Computed values

- MoSSe, sheet: DFT-LDA theoretical direct band gap 1.503 eV
- SnBaCs2I6 [P4/m, tetragonal]: vdW-DF-C09 theoretical direct band gap 1.556 eV
- TiZrSr2O6 [P4/mmm, tetragonal]: DFT (PBEsol) (remark: without LO-TO splitting) ω_max(Γ) 817 cm^-1
- rutile HfO2 [P42/mnm], -3% biaxial strain in the (001) plane: DFT (PBE) a 4.730 Å, lattice constant c 3.307 Å, ρ 9.451 g/cc, average nearest-neighbor distance ⟨d_NN⟩ 2.053 Å, shortest O nearest-neighbour distance 2.053 Å, distance from oxygen to the furthest atom in its first coordination sphere 2.098 Å [expt.: unstrained HfO2 (phase not stated): density 10.2 g/cm³]
- 2H-SiC, -0.5% [0001] uniaxial strain: WC V/N 10 Å^3/atom [expt.: unstrained SiC (P63mc): volume 10.34 Å³/atom (diffraction)]
- fluorite-type LuH2 [Fm-3m], +1.5% biaxial strain in the (110) plane: DFT (PBEsol) DOS within ~0.2 eV of E_F 0.195 states/eV per atom, average electron speed at the Fermi level 7.138 10⁵ m/s, E_strain 2.970 meV atom⁻¹, average of the two in-plane principal stresses (tension taken as positive) 3.062 GPa
- CsCl-type CoSi [Pm-3m, cubic]: revPBE V/N 11 Å^3/atom
- VPtTe4 [P2/m], -1.6% uniaxial strain along [100]: PBE+D3(BJ) a 5.534 Å, unit-cell parameter b 3.848 Å, lattice constant c 6.875 Å, ρ 8.580 g/cc, average nearest-neighbor distance ⟨d_NN⟩ 2.690 Å, shortest Te nearest-neighbour distance 2.675 Å
- ordered MnSe0.5Te0.5 [P-4m2, tetragonal]: PET-OMat-S (machine-learned potential) (remark: not the ground state) V/N 29 Å^3/atom
- Sn2Ge5Si [Pm]: PBE+D3(BJ) V/N 26 Å^3/atom
- WCrB2 [Amm2, orthorhombic], under biaxial strain of +2.4% in the (100) plane, other dimensions fixed: DFT-LDA DOS within ~0.2 eV of E_F 0.645 states/eV per atom, average electron speed at the Fermi level 3.832 10⁵ m/s, E_strain 25.53 meV atom⁻¹, average of the two in-plane principal stresses (tension taken as positive) 17.65 GPa
- monoclinic MnLi2O3, +1.5% [100] uniaxial strain: DFT (PBEsol) (remark: not the ground state) net magnetic moment μ 0.5 μB per atom
- W2LiO4 [Fd-3m, cubic]: DFT (PBE) theoretical bandgap 0.0 eV
- AsAl2BN4 [Pm, monoclinic], biaxial ε_∥ = +1.5%, (001) plane: DFT (PBE) distance from nitrogen to the furthest atom in its first coordination sphere 2.083 Å, strain perpendicular to the (001) plane -0.957 %
- CrNaK3Cl6 [R-3m, rhombohedral]: LAK net magnetic moment μ 0.4 μB per atom
- ordered Cd0.5Zn0.5O [P-4m2, tetragonal], +3% [110]/[001] shear strain: PET-OMAD-S (machine-learned potential) (remark: without LO-TO splitting) ω_max(Γ) 488 cm^-1
- MgCaTe2 [P3m1, trigonal], under biaxial strain of +3.6% in the (0001) plane, other dimensions fixed: DFT (PBEsol) E_strain 17.68 meV atom⁻¹, average of the two in-plane principal stresses (tension taken as positive) 1.952 GPa
- MgAu3 [Pm-3m]: r2SCAN meta-GGA (remark: doubtful) average electron speed at the Fermi level 11.20 10⁵ m/s
- cubic GaMn3 [Fm-3m, cubic], uniaxially strained by +4.5% along [110], zero transverse strain: MACE-MPA-0 (machine-learned potential) E_strain 19.35 meV atom⁻¹, uniaxial stress (+ tensile, − compressive) 10.69 GPa
- ordered Hf0.5Zr0.5O2 [P-4m2, tetragonal], +1% [001] uniaxial strain: DFT (PBE) ε(0) 176 [expt.: Hf0.5Zr0.5O2 (orthorhombic Pca2_1 (ferroelectric), Pca21): static permittivity 32 (film, 10 nm, 300 K, capacitance-electric field measurement)]
- ordered Al0.5Ga1.5O3 [R3, rhombohedral], biaxial ε_∥ = +0.8%, (10-10) plane: mBJ theoretical bandgap 5.2 eV [expt.: Al0.5Ga1.5O3 (alloy, monoclinic beta, C2/m): band gap 5.15 eV (film, XPS energy loss onset)]
- MgO, 2D sheet: DFT (PBE) EA 2.0 eV
- SnGeSi2O8 [Cmm2, orthorhombic], +3.6% [100] uniaxial strain: HSE06@PBE theoretical bandgap 4.1 eV
- cubic GeTe [Fm-3m, cubic]: DFT (PBE) E_f -0.1 eV atom⁻¹ [expt.: GeTe (R3m): formation enthalpy -33.4 kJ/mol (298 K)]
- Co4MoTa [F-43m, cubic]: SevenNet-l3i5 (machine-learned potential) Hill-averaged shear modulus G_H 94.14 GPa, Hill Young's modulus E_H 248.0 GPa, C11 324.5 GPa, C12 176.9 GPa, C44 110.8 GPa, Hill-averaged Poisson ratio 0.317
- AlGaPSb [R3m, rhombohedral]: MACE-MPA-0 (machine-learned potential) C44 27.21 GPa, Hill-averaged Poisson ratio 0.303, theoretical Vickers hardness (H_v, empirical model) 4.470 GPa, polycrystalline P-wave velocity 5.011 km s⁻¹, transverse acoustic velocity v_T in polycrystalline form 2.665 km s⁻¹, Debye temperature from elastic constants 303.8 K
- PaOBr3 [C2/m, monoclinic]: optB88-vdW (remark: doubtful: it includes the strain energy of another functional's geometry) E_f -2.4 eV atom⁻¹
- GeSi2O6 [C222, orthorhombic], biaxial ε_∥ = +2.4%, (100) plane: MACE-MPA-0 (machine-learned potential) V/N 15 Å^3/atom
- Hf2LaKSe6 [P4/mmm, tetragonal]: BLYP theoretical direct band gap 0.661 eV
- Si2CGe [Pm, monoclinic], +2.4% [001] uniaxial strain: DFT (PBEsol) V/N 15 Å^3/atom
- NiPt2Fe [Pmmm, orthorhombic], -1.2% [001] uniaxial strain: DFT (PBEsol) a 2.677 Å, unit-cell parameter b 3.664 Å, lattice constant c 5.320 Å, ρ 16.06 g/cc, average nearest-neighbor distance ⟨d_NN⟩ 2.627 Å, shortest Fe nearest-neighbour distance 2.635 Å [expt.: unstrained NiPt2Fe (ferronickelplatinum, P4/mmm): density 15.39 g/cm³ (calculated from X-ray cell)]
- ordered Zr0.5Ti0.5Si2 [F222, orthorhombic]: DFT (PBEsol) ρ 4.608 g/cc, average nearest-neighbor distance ⟨d_NN⟩ 2.589 Å, a 4.926 Å, unit-cell parameter b 8.423 Å, lattice constant c 8.735 Å, average distance from the Zr site to its 10 nearest neighbors 2.746 Å